compound  space group  case  lab value  theory  remark  result
HfO₂  P4₂/nmc  at 5 GPa  HfO2 (P21/c) at ambient pressure: Debye temperature = 484 K (polycrystal, from elastic constants, from sonic-resonance elastic moduli); HfO2 (phase not stated) at ambient pressure: Poisson's ratio = 0.25 (bulk value)  PBEsol  -  elastic constant C33 390.5 GPa; elastic constant C44 45.89 GPa; ν_VRH 0.322; polycrystalline longitudinal sound velocity 5.702 km s⁻¹; aggregate shear-wave velocity VS 2.923 km s⁻¹; θD from elastic constants 444.6 K
Ni3Ge  P63/mmc  -  -  HSE06  -  atomic volume 11.0 Å³/atom
ZnPtScMg  F4̄3m  -  -  PET-MAD-S 1.6 (machine-learned potential)  without LO-TO splitting  highest-frequency Γ mode without LO–TO splitting 273 cm^-1
Sc₂MgSiO₆  R3̄  -  -  HSE06  -  theoretical energy gap 6.49 eV
ordered Ga₁.₅Al₀.₅NP  Cm  -  -  r²SCAN  -  theoretical minimum direct band gap 0.556 eV
ZrTaC  P3m1  -  -  PET-OMAD-S (machine-learned potential)  -  lowest optical phonon frequency at Γ (imaginary shown as negative) 151.5 cm^-1
ordered Lu₂Te₂.₅S₀.₅  Pm  -  -  PET-MAD-S 1.6 (machine-learned potential)  -  atomic volume 31.9 Å³/atom
TiNiAgAl  F-43m  at 8 GPa  -  BEEF-vdW  -  atomic volume 14.2 Å³/atom
GaAl6As5Sb2  R3m  -  -  r²SCAN  -  formation energy per atom -0.47 eV per atom
wurtzite InP  -  -1.5% (101̄0) biaxial strain  unstrained InP (cubic, F-43m): hole mobility = 150 cm²/(V s) (300 K); unstrained InP (phase not stated): electron mobility = 4600 cm²/(V s) (single crystal, 298 K, typical bulk value)  PBEsol on HSE06 bands + spin-orbit coupling  -  orientation-averaged electron mobility at 300 K 3411 cm²/Vs; μn (∥ strain plane, avg., 300 K) 3445 cm²/Vs; mobility of electrons along the normal to the strained plane at T = 300 K 3342 cm²/Vs; hole mobility at 300 K averaged over x, y and z 237.6 cm²/Vs; mean in-plane hole mobility at 300 K (plane of strain) 300.5 cm²/Vs; mobility of holes along the normal to the strained plane at T = 300 K 111.7 cm²/Vs
Cu₂V  Cmcm  -  -  r²SCAN  -  atomic volume 12.1 Å³/atom
CuKCs₂F₆ double perovskite  -  -  -  MACE-MPA-0 (machine-learned potential)  -  lowest optical phonon frequency at Γ (imaginary shown as negative) 56.34 cm^-1
ordered Cd₀.₆Zn₀.₄Te  R3m  -  -  Stillinger-Weber (force field)  -  elastic constant C44 16.88 GPa; ν_VRH 0.313; polycrystalline longitudinal sound velocity 3.580 km s⁻¹; aggregate shear-wave velocity VS 1.869 km s⁻¹; θD from elastic constants 197.0 K
IrRu₃  P6₃/mmc  -  -  PET-OMat-S (machine-learned potential)  -  atomic volume 13.9 Å³/atom
GaGeP  P3m1  +4.5% shear deformation between [0001] and [112̄0]  -  r2SCAN+D3(BJ)  -  ΔE vs. the undeformed cell 6.758 meV atom⁻¹; shear component of the stress tensor 2.306 GPa
IrAgCu2  P4/mmm  at 10 GPa  -  PET-OMat-S (machine-learned potential)  -  lowest optical phonon frequency at Γ (imaginary shown as negative) 99.12 cm^-1
CaRhCoP2  I-4m2  -  -  MACE-MPA-0 (machine-learned potential)  -  shear modulus (VRH average) 60.60 GPa; Young's modulus E in the Hill approximation 152.9 GPa; elastic constant C11 212.3 GPa; elastic constant C12 66.73 GPa; elastic constant C13 70.37 GPa; elastic constant C33 139.9 GPa
ordered Mg₀.₂₅Zn₀.₇₅S₀.₅Te₀.₅  R3m  -  -  PBEsol  -  formation energy per atom -0.61 eV per atom
CuTa₂  P2₁/m  -  -  r²SCAN  -  unit cell dimension a 2.782 Å; cell length b 4.564 Å; c-axis lattice parameter 7.557 Å; crystal density 14.78 g/cm³; average distance from each atom to its closest neighbor 2.665 Å; interaxial angle β in the conventional cell 94.47 degrees
Sn₂ZnLa₃  P4/mmm  -  -  PBEsol  -  elastic constant C33 81.27 GPa; elastic constant C44 34.34 GPa; direction-averaged Drude plasma frequency 3.530 eV; in-plane Drude plasma frequency 3.797 eV; Drude ħω_p (c-axis component) 2.923 eV; ⟨ρλ⟩ (orientational average) 16.03 10⁻¹⁶ Ω m²
SnZnBaSi₂  I4̄m2  -  -  r²SCAN  -  (ρλ)_c 111.9 10⁻¹⁶ Ω m²
NaCP  Cc  -  -  r²SCAN  -  formation energy per atom 0.54 eV per atom
HoBa₂SbO₆  Fm3̄m  -  -  PBEsol  not the ground state  total magnetic moment per atom 0.40 Bohr magnetons per atom
ZrS₂  P6₃mc  -  -  HSE06+D3  -  lowest optical phonon frequency at Γ (imaginary shown as negative) 16.37 cm^-1